Simulation summary

With N12, we obtain for FeRh<sub>2</sub>In intermetallic (P4/mmm, No. 123) (-3% uniaxial strain parallel to [100]) a calculated band-gap energy of 0.00 eV.
With Stillinger-Weber (force field), we obtain for Cd<sub>3</sub>ZnSe<sub>3</sub>Te (Pm, No. 6) ((010) biaxial strain, ε = -0.8%) an atomic volume of 27.6 Å³ per atom.
Calculations on HfPd4Au (F-43m) with MACE-MPA-0 (machine-learned potential) yield an E<sub>f</sub> of -0.42 eV/atom.
Calculations on yttrium lanthanum silicide (Y<sub>2</sub>LaSi<sub>6</sub>) (P6/mmm, No. 191) with DFT-HSE06 (remark: doubtful) yield a density of states N(E) averaged over approximately E<sub>F</sub> ± 0.2 eV of 0.438 states/eV per atom.
Calculations on potassium sodium strontium bromide (KNaSr<sub>2</sub>Br<sub>6</sub>) (R3, No. 146) with DFT-PBEsol yield a m<sub>e</sub>* of 0.35 m0.
Calculations on ordered AlP<sub>0.5</sub>Sb<sub>0.5</sub> (R3m, No. 160) with DFT-HSE06 yield a calculated minimum vertical band gap of 1.236 eV.
With DFT-r2SCAN, we obtain for NbPtAl<sub>2</sub> intermetallic (P4/mmm, No. 123) (-0.75% uniaxial strain parallel to [001]) (remark: without LO-TO splitting) an ω<sub>max</sub>(Γ) of 342 1/cm.
Calculations on HfIn<sub>2</sub> intermetallic (P4/mmm, No. 123) with DFT-r2SCAN (remark: doubtful: two programs disagree under PBEsol) yield an e-ph resistivity at room temperature (I ∥ ab) of 14.60 μΩ·cm.
With DFT-PBEsol, we obtain for CMo2 (P-3m1) a density of states N(E) averaged over approximately E<sub>F</sub> ± 0.2 eV of 0.480 states/eV per atom and an average Fermi velocity of 6.301 10⁵ m/s.
Calculations on TaTiN (P31m) with DFT-r2SCAN yield a calculated band-gap energy of 0.00 eV.
With DFT-PBEsol, we obtain for manganese palladium phosphide (MnPd<sub>5</sub>P) (P4/mmm, No. 123) (using the MnNi<sub>5</sub>P cell parameters) a total magnetic moment per atom of 0.60 μ_B/atom. Experimentally, unstrained MnPd5P (anti-CeCoIn5-type tetragonal, P4/mmm) has a saturation moment per atom of 0.5714 μB (powder, 2 K, isothermal magnetization).
With r2SCAN+rVV10, we obtain for indium gallium aluminum oxide (In<sub>2</sub>GaAlO<sub>6</sub>) (P-6m2, No. 187) ((0001) biaxial strain, ε = +1.6%) a calculated band-gap energy of 2.29 eV.
Calculations on TiNbRu<sub>4</sub>Al<sub>2</sub> intermetallic (P4/mmm, No. 123) with DFT-PBEsol yield a density of states N(E) averaged over approximately E<sub>F</sub> ± 0.2 eV of 0.622 states/eV per atom, a shear modulus (VRH average) of 110.3 GPa, an E<sub>Hill</sub> of 286.5 GPa, an elastic tensor component C<sub>11</sub> of 383.3 GPa, an elastic tensor component C<sub>12</sub> of 165.3 GPa and an elastic tensor component C<sub>13</sub> of 164.9 GPa.
Calculations on InGa<sub>3</sub>Sb<sub>3</sub>As (Pm, No. 6) with SG4 yield a calculated band-gap energy of 0.00 eV.
Calculations on TaVPt<sub>6</sub> intermetallic (Cmmm, No. 65) with DFT-PBEsol yield a total magnetic moment per atom of 0.08 μ_B/atom.
Calculations on HfTi<sub>2</sub>Fe intermetallic (Immm, No. 71) with DFT-r2SCAN yield a lowest q = 0 optical phonon frequency ν<sub>opt</sub> (minus sign if imaginary) of 98.96 1/cm.